compound; space group; functional; calculated band gap [eV]; observed
LaPb3; Pm-3m; LDA; 0.00; band gap = 0 eV (a metal, no gap)